How well do first-principles methods describe C8H24Br3N4O4Pd (C2)?

### Volume
| source | value | notes |
|---|---|---|
| r2SCAN+rVV10 | 9.32 Å³/atom | calculated |
| measured | 9.53 Å³/atom | 273 K, diffraction |
| measured | 9.51 Å³/atom | 223 K, diffraction |
| measured | 9.55 Å³/atom | 323 K, diffraction |
| measured | 9.43 Å³/atom | 93 K, diffraction |